Simulation summary

rhombohedral YSc3O6 in R-3 | DFT-HSE06 | theoretical band gap Eg 5.91 eV
CdP4 in P21/c | DFT-PBEsol | theoretical band gap Eg 0.16 eV [lab value: band gap 0.91 eV]
h-BN-type zinc oxide | DFT-HSE06 | theoretical band gap Eg 2.64 eV [lab value: ZnO (phase not stated): band gap 3.4 eV (intrinsic, undoped)]
orthorhombic Ir5Ta3 in Amm2, 12 GPa | DFT-HSE06 | theoretical band gap Eg 0.00 eV
CaCl2 in R-3m | HSE06+D3(BJ) | theoretical band gap Eg 6.74 eV [lab value: CaCl2 (Pnnm): band gap 10.5 eV (single crystal, XPS and quantum yield)]
Cu3Au-type LiAu3, keeping the Au3Cu lattice | DFT-HSE06 | theoretical band gap Eg 0.00 eV
In2BiSbS6 in Pmn21 | TASK | theoretical band gap Eg 2.20 eV
orthorhombic SnTi2GeO8 in Cmmm, keeping the Hf2SnGeO8 lattice | DSH | theoretical band gap Eg 3.54 eV
rhombohedral SnHgCl6 in R-3 | DFT-HSE06 | theoretical band gap Eg 2.53 eV
orthorhombic RuMo in Pmmn | DFT-HSE06 | theoretical band gap Eg 0.00 eV [lab value: Mo0.5Ru0.5 (alloy): band gap 0 eV (a metal, no gap)]
tetragonal Li2RbCsTe2 in P4mm | GW (G₀W₀@HSE06) | theoretical band gap Eg 3.85 eV
alpha-arsenic telluride, -3% [001] uniaxial strain | r2SCAN+D3(BJ) | theoretical band gap Eg 0.46 eV [lab value: unstrained As2Te3 (monoclinic, C2/m): band gap 1.0 eV (0 K)]
tetragonal PoAlGaS4 in I-4 | DFT-HSE06 | theoretical band gap Eg 2.54 eV
tetragonal CrGe2 in I4/mmm, keeping the CrSi2 lattice | DFT-HSE06 | theoretical band gap Eg 0.00 eV
trigonal zinc sulfide (ZnS) in P3m1, -1% biaxial strain parallel to (10-10) | r2SCAN+D3(BJ)-ATM | theoretical band gap Eg 2.79 eV [lab value: unstrained ZnS (phase not stated): band gap 3.68 eV (300 K)]
tetragonal Ga2Mo2LaC in P4/mmm, keeping the LaMo2Si2C lattice | HSE12s | theoretical band gap Eg 0.00 eV